First-principles data

- WMo3Co4 (space group No. 187), Pt replacing Co (next to 6 Co, 3 Mo and 3 W), 25% Pt: DFT (PBE) (remark: doubtful) density of electronic states g(E) within roughly 0.4 eV on either side of the Fermi level 1.140 states/eV per atom, total magnetic moment per cell 0.000 Bohr magnetons, largest local spin magnetic moment μ_spin 0.000 Bohr magnetons, DOS spin polarization near EF -10.43 %
- Sc3Ga2N5 (space group No. 12): DFT (PBEsol) length of lattice vector a 9.690 Å, b-axis lattice constant 4.438 Å, unit-cell edge length c 6.796 Å, crystallographic density Dx 5.402 g/cm^3, avg. NN distance rNN 2.114 Å, β (conventional cell) 133.6 °
- Pb3HgSeTe3 (010) surface (space group No. 38), 18.2 Å film: rSCAN CBM depth below vacuum 4.2 eV
- fluorite-type cobalt disilicide (space group No. 225), neutral Co vacancy, 24-atom cell, Co-rich: DFT (PBEsol) E_f 2.7 eV
- NiAs-type nickel(II) telluride (space group No. 194): CHGNet 0.3.0 (machine-learned potential) cell volume per atom 18 Å^3/atom; vs observed: volume 18.45 Å³/atom (diffraction)
- wurtzite germanium carbide (10-10) surface (space group No. 186), 16.9 Å film, hydrogen-capped: r2SCAN meta-GGA calculated direct gap Eg,dir 2.832 eV
- ScGa2AlN4 (space group No. 156), Hf replacing Sc, 1 in 4: DFT (PBE) calculated maximum bandgap in the neighbourhood of the Fermi energy 2.276 eV, calculated highest occupied to lowest unoccupied eigenvalue gap 0.000 eV
- K2PtS2 (010) surface (space group No. 71), 6.9 Å film: DFT-LDA CBM depth below vacuum 2.8 eV
- Mg2CdZnS4 (space group No. 6): MACE-MPA-0 (machine-learned potential) ΔEf -1.1 eV/atom
- PtPdGeSi (100) surface (space group No. 31), 5.4 Å film: MACE-MPA-0 (machine-learned potential) γ_surf 1.2 J/m2
- MgSb2O6 (space group P42/mnm): HSEsol calculated band gap Eg 3.1 eV; vs observed: optical gap 4.05 eV (the middle of three measurements from 3.86 to 4.3 eV, at an unstated temperature)
- cobalt tantalate (001) surface (space group No. 136), 9.0 Å film: r2SCAN meta-GGA CBM depth below vacuum 5.0 eV